We ran r2SCAN on NiSn (No. 63) and found that its shear modulus μ is 50 GPa and its elastic modulus (E) is 132 GPa. When HgSi2O4 (No. 166) is calculated with HSE06, the E_form is -2.47 eV atom⁻¹. We ran r2SCAN on LiLaPd6B (P4/nmm) and found that its net magnetization is 0.00 μB per atom. We ran r2SCAN on the (112) surface of SrTa2O6 (I4/mmm) and found that its surface formation energy is 1.41 J/m2. We ran r2SCAN on cobalt(II) oxide (CoO) (No. 166) and found that its mean atomic volume is 9.8 Å^3/atom. Measurements on CoO (Fm-3m) find a volume of 9.71 Å³/atom (diffraction). When Mn8TiSi15O40 (No. 2) is calculated with r2SCAN+U, the shear modulus μ is 81 GPa and the elastic modulus (E) is 204 GPa. We ran HSE06 on CsBa2Sr2Ca2H5S4 (No. 139) and found that its calculated E_gap is 3.33 eV. When Mg3Si2Te6 (P-31c) is calculated with G0W0 with spin-orbit coupling, the calculated E_gap is 2.35 eV. When Cd15Zn16AlPTe31 (P1) is calculated with HSEsol, the mean atomic volume is 30.4 Å^3/atom. When tI32-BaGe3 is calculated with r2SCAN+rVV10, the bulk modulus K is 51 GPa. When TaFeSi2 (No. 55) is calculated with r2SCAN, the highest magnetic moment on any atom is 1.01 Bohr magnetons, the magnetization is 0.00 T, the modulus of the electron spin polarization P(EF) is 0.00 % and the min(E_non-FM) − EFM is -5 meV per magnetic atom. When NaSr4GeSe4 (P-4) is calculated with r2SCANh, the E_form is -1.92 eV atom⁻¹. We ran HSE06 on Sr2CaF6 (No. 139) and found that its calculated minimum direct band gap is 9.26 eV. We ran r2SCAN on the (021) surface of V3Mo2Re4N8 (Pmn21) and found that its surface formation energy is 2.64 J/m2. When the (210) facet of HgAlSiO4(OH) (No. 62) is calculated with r2SCAN, the surface formation energy is 0.79 J/m2. When Co5NiGeSi (No. 11) is calculated with r2SCAN, the density is 8.54 g/cm3, the formation energy with respect to competing phases is 59 meV atom⁻¹, the cohesion energy is 4.73 eV atom⁻¹ and the total DOS at the Fermi energy is 0.64 per eV per atom. We ran r2SCAN on the (10-13) facet of ordered Zr2W1.5Mo1.5Si (No. 187) and found that its surface formation energy is 2.55 J/m2. We ran r2SCAN on NaRh3O6 (Pmm2) and found that its mean atomic volume is 13.2 Å^3/atom. When PbZn6Pd7F42 (R-3) is calculated with r2SCAN0, the E_form is -1.96 eV atom⁻¹. When Tl4Hf3O12 (No. 2) is calculated with PBEsol, the bulk modulus K is 143 GPa. We ran r2SCAN on Li2LaPt3 (No. 191) and found that its density is 12.09 g/cm3, its formation energy with respect to competing phases is -19 meV atom⁻¹, its cohesion energy is 4.90 eV atom⁻¹ and its total DOS at the Fermi energy is 0.51 per eV per atom. When MgSc6C2O6 (Fm-3m) is calculated with a learned potential, at 300 K with vibrations, on a structure that the potential relaxed and DFT didn't, the vibrationally corrected equilibrium volume at 300 K (machine learning interatomic potential) is 11.82 Å^3/atom. When the (213) facet of TlSe2 (No. 140) is calculated with r2SCAN, the E_vac − EF is 5.00 eV. We ran HSE06 on Ag2HfO3 (No. 193) and found that its calculated E_gap is 2.62 eV.